Computed values

Crystal; Symmetry; System; experiment; Functional; Volume per atom [A^3/atom]
SrCa2P2; P-3m1, #164; -; -; mBEEF; 29.1
Zn5In2S8; I-4m2, #119; -; -; PET-OMAD-S (machine-learned potential); 21.1
3R-molybdenum diselenide; -; -; -; r2SCAN+D3(BJ); 20.5
Na2TaBiO6; R3, #146; under an applied pressure of 4 GPa; -; GGA-PBEsol; 12.1
ordered InAs0.75Sb0.25; R3m, #160; -; -; r2SCAN+SOC; 30.1
SrCaCdAsSb; Cmc21; -; -; PET-OMat-S (machine-learned potential); 30.0
Cs4Au2PAs; Amm2, #38; -; -; GGA-PBEsol; 34.2
tantalum(IV) sulfide (TaS2); R-3m, #166; -; TaS2 (Fmm2): volume = 35.06 Å³/atom (diffraction); r2SCAN+D3(BJ); 19.7
ordered MgS0.4Te0.6; I-4m2, #119; -; -; PET-OMAD-S (machine-learned potential); 28.5
Ti3Sn; Pm-3m; +0.8% biaxial strain in the (001) plane; -; r2SCAN+SOC; 18.0
NaIn3; I4/mmm; -; -; r²SCAN; 25.2
Zn4Se2STe; I-42m, #121; -; -; Stillinger-Weber (force field); 23.5
Ga3B2P3Sb2; R3m, #160; +0.5% (0001) biaxial strain; -; GGA-PBEsol; 19.4
CsLaTl2I6; R3, #146; -; -; r²SCAN; 52.5
ZrMo2CN2; I4mm; -; -; GGA-PBEsol; 10.8
Ca4HfGe3O12; P-1, #2; -; -; r²SCAN; 11.0
Ti2IrSi2; Immm, #71; -; -; TM; 14.6
MgSn2S2Se; Immm, #71; -; -; SevenNet-l3i5 (machine-learned potential); 23.5
LaWF6; Fm-3m, #225; -; -; SevenNet-0 (machine-learned potential); 21.8
ordered Na0.5K0.5Cl; R-3m, #166; -; -; HSE; 27.0
Ta2W3Mn; R-3m; -; -; r²SCAN; 16.5
TiZrBi; I4/mmm, #139; -; -; r²SCAN; 22.3
CdIr2Sn2; P-3m1; +1% biaxial strain in the (0001) plane; -; HSE; 19.5
Y2AlSi2; Immm, #71; -; volume = 20.17 Å³/atom (diffraction); AM05; 19.8
rutile SnO2; P42/mnm; +1.6% uniaxial strain along [110]; unstrained SnO2 (P42/mnm): volume = 11.92 Å³/atom (diffraction); HSE; 12.2
Be2Zr; P6/mmm, #191; -; -; LDA; 13.0
Zr2PtPdSi2; Pmn21; -; -; PET-OMAD-S (machine-learned potential); 16.0
Ga2Al2Sb3P7; Imm2, #44; -; -; r²SCAN; 23.6
SrCuIn2Sn; I4mm, #107; -; -; LDA; 23.5
Y3Te2Se; P-3m1, #164; -; -; r²SCAN; 27.5
RbKCdS2; I-4m2, #119; -; -; r²SCAN; 30.8
LiZn2InO4; I-42m, #121; -; -; GGA-PBEsol; 12.3